First-principles data

- MgTe [Fm-3m]: DFT (LDA) (remark: without LO-TO splitting) highest-frequency Γ mode without LO–TO splitting 150 cm^-1 [expt.: MgTe (phase not stated): zone-centre TO phonon = 235 cm⁻¹ (300 K, Raman spectroscopy)]
- tetragonal cadmium ferrite (CdFe2O4) [I4_1/amd]: MACE-MPA-0 (machine-learned potential) (remark: doubtful; without LO-TO splitting) highest-frequency Γ mode without LO–TO splitting 606 cm^-1 [expt.: CdFe2O4 (Fd-3m): highest zone-centre phonon = 644 cm⁻¹ (powder, Raman)]
- TaSiC2 [P63mc]: PET-MAD-S 1.6 (machine-learned potential) (remark: without LO-TO splitting) highest-frequency Γ mode without LO–TO splitting 776 cm^-1
- rhombohedral Zr2Si3C3Sn2 [R3m]: PET-OMat-S (machine-learned potential) (remark: without LO-TO splitting) highest-frequency Γ mode without LO–TO splitting 858 cm^-1
- monoclinic In3Sb3P4As2 [Cm]: PET-OMAD-S (machine-learned potential) (remark: without LO-TO splitting) highest-frequency Γ mode without LO–TO splitting 311 cm^-1
- tetragonal LiBeAs (lithium beryllium arsenide) [P4/nmm], uniaxial [100] strain of +2%: DFT (LDA) (remark: without LO-TO splitting) highest-frequency Γ mode without LO–TO splitting 564 cm^-1
- rock-salt hafnium mononitride, -1.5% (001) biaxial strain, out-of-plane dimension fixed: DFT-PBEsol (remark: without LO-TO splitting) highest-frequency Γ mode without LO–TO splitting 557 cm^-1
- InBPAs [Pmm2]: DFT-PBE (remark: without LO-TO splitting) highest-frequency Γ mode without LO–TO splitting 589 cm^-1
- hexagonal lanthanum digermanide (LaGe2) [P6/mmm]: DFT-r2SCAN (remark: without LO-TO splitting) highest-frequency Γ mode without LO–TO splitting 183 cm^-1
- monoclinic NaW2S4 (sodium tungsten sulfide) [P2/m]: MACE-MPA-0 (machine-learned potential) (remark: without LO-TO splitting) highest-frequency Γ mode without LO–TO splitting 376 cm^-1
- rhombohedral antimony(III) telluride (Sb2Te3) [R-3m], (0001) plane strained biaxially by +0.5%: PET-MAD-S 1.6+D3(BJ) (machine-learned potential) (remark: without LO-TO splitting) highest-frequency Γ mode without LO–TO splitting 178 cm^-1 [expt.: unstrained Sb2Te3 (rhombohedral, R-3m): highest zone-centre phonon = 165 cm⁻¹ (Raman spectroscopy)]
- trigonal CdHgZnS3 (cadmium mercury zinc sulfide) [P3m1]: Stillinger-Weber (force field) (remark: without LO-TO splitting) highest-frequency Γ mode without LO–TO splitting 445 cm^-1
- cubic lithium hydride (LiH) [Fm-3m]: WC (remark: without LO-TO splitting) highest-frequency Γ mode without LO–TO splitting 620 cm^-1 [expt.: highest zone-centre phonon = 592.4 cm⁻¹]
- hexagonal ordered KCd0.5Zn0.5Sb [P-6m2]: DFT-r2SCAN (remark: without LO-TO splitting) highest-frequency Γ mode without LO–TO splitting 193 cm^-1
- tetragonal ordered Mg0.5Zn0.5O [P4/mmm], uniaxial [100] strain of +1%: PET-OMAD-S (machine-learned potential) (remark: without LO-TO splitting) highest-frequency Γ mode without LO–TO splitting 510 cm^-1
- orthorhombic AlScPAs [Pmm2]: SevenNet-0 (machine-learned potential) (remark: without LO-TO splitting) highest-frequency Γ mode without LO–TO splitting 347 cm^-1
- hexagonal V4C3Si [P6_3/mmc], in the unit cell of Nb4C3Si: PET-MAD-S 1.6 (machine-learned potential) (remark: without LO-TO splitting) highest-frequency Γ mode without LO–TO splitting 618 cm^-1
- tetragonal ordered CsPbCl1.5Br1.5 [P-4m2]: PET-OMAD-S (machine-learned potential) (remark: without LO-TO splitting) highest-frequency Γ mode without LO–TO splitting 214 cm^-1
- NaIF2 [R-3m]: DFT-PBEsol (remark: without LO-TO splitting) highest-frequency Γ mode without LO–TO splitting 482 cm^-1
- rhombohedral ordered Ga0.5In0.5As0.5Sb0.5 [R3m], +4.5% [0001] uniaxial strain, lateral dimensions fixed: SevenNet-0 (machine-learned potential) (remark: without LO-TO splitting) highest-frequency Γ mode without LO–TO splitting 182 cm^-1
- rock-salt lutetium bismuthide [Fm-3m]: DFT-PBEsol (remark: without LO-TO splitting) highest-frequency Γ mode without LO–TO splitting 120 cm^-1
- tetragonal Ta-Cu-Al compound TaCuAl2 [I4/mmm], in the unit cell of TaTiAl2: DFT-PBE (remark: without LO-TO splitting) highest-frequency Γ mode without LO–TO splitting 271 cm^-1
- tetragonal CaCdF4 (calcium cadmium fluoride) [P4/mmm], (100) plane strained biaxially by +1.6%: PET-OMAD-S+D3(BJ) (machine-learned potential) (remark: without LO-TO splitting) highest-frequency Γ mode without LO–TO splitting 382 cm^-1
- L21 SnFe2Ti, (001) plane strained biaxially by -0.8%: DFT-r2SCAN (remark: without LO-TO splitting) highest-frequency Γ mode without LO–TO splitting 285 cm^-1
- VZn2Al [P4/mmm], -3% biaxial strain in the (100) plane, other dimensions held: DFT-PBE (remark: without LO-TO splitting) highest-frequency Γ mode without LO–TO splitting 363 cm^-1
- rutile manganese difluoride [P4_2/mnm]: DFT-PBEsol (remark: not the ground state; without LO-TO splitting) highest-frequency Γ mode without LO–TO splitting 464 cm^-1 [expt.: highest zone-centre phonon = 480.5 cm⁻¹ (rutile, antiferromagnetic, 5 K, Raman scattering)]
- Ba2CoNiSe4 [P4mm]: SevenNet-l3i5 (machine-learned potential) (remark: without LO-TO splitting) highest-frequency Γ mode without LO–TO splitting 227 cm^-1
- trigonal ordered Sn0.2Si0.8C [P3m1], (0001) plane strained biaxially by -3.6%: PET-OMat-S (machine-learned potential) (remark: without LO-TO splitting) highest-frequency Γ mode without LO–TO splitting 943 cm^-1
- orthorhombic ordered Mg0.4Cd0.2Zn0.4Te [Imm2]: MACE-MPA-0 (machine-learned potential) (remark: without LO-TO splitting) highest-frequency Γ mode without LO–TO splitting 261 cm^-1
- hexagonal TaCrN2 (tantalum chromium nitride) [P-6]: PET-OMat-S (machine-learned potential) (remark: without LO-TO splitting) highest-frequency Γ mode without LO–TO splitting 692 cm^-1
- rhombohedral ordered Ge0.25Si0.75 [R3m], at 0.5 GPa: PET-OMAD-S (machine-learned potential) (remark: without LO-TO splitting) highest-frequency Γ mode without LO–TO splitting 491 cm^-1 [expt.: Ge0.25Si0.75 (diamond-type random alloy, Fd-3m): highest zone-centre phonon = 502 cm⁻¹ (film, 300 K, Raman scattering)]
- rutile GeO2 [P42/mnm]: DFT-PBEsol (remark: without LO-TO splitting) highest-frequency Γ mode without LO–TO splitting 817 cm^-1 [expt.: highest zone-centre phonon = 873 cm⁻¹ (rutile-type, 300 K, micro-Raman spectroscopy)]